DFT results

r²SCAN run on Ga2Al4O8(O2) (Pnnm) finished: volume = 12.0 Å³/atom
r²SCAN+rVV10 run on GeTaF7 (P21) finished: volume = 13.0 Å³/atom
r²SCAN run on yttrium aluminum sulfide Y3AlS6 (Cmc21) finished: volume = 22.9 Å³/atom
r²SCAN run on magnesium zirconium oxide MgZrO3 (R3c) finished: volume = 11.5 Å³/atom
r²SCAN run on B1 Cu2 In1 Se4 (I-4) finished: volume = 20.6 Å³/atom
r²SCAN run on Ag2TiTeO6 (R3) finished: volume = 13.2 Å³/atom
r²SCAN run on Gd6BiO12 (R-3) finished: volume = 14.5 Å³/atom
r²SCAN+rVV10 run on Cu2HgSnTe2Se2 (C2) finished: volume = 26.9 Å³/atom
r²SCAN run on mercury molybdenum oxide HgMoO4 (C2/c) finished: volume = 13.8 Å³/atom [measured: volume 13.58 Å³/atom (diffraction)]
r²SCAN run on lead titanium oxide Pb3Ti2O7 (I4/mmm) finished: volume = 13.3 Å³/atom
r²SCAN run on copper vanadium oxide CuV3O8 (Cm) finished: volume = 12.3 Å³/atom
r²SCAN run on copper aluminum chromium sulfide CuAl2Cr3S8 (R3m) finished: volume = 17.5 Å³/atom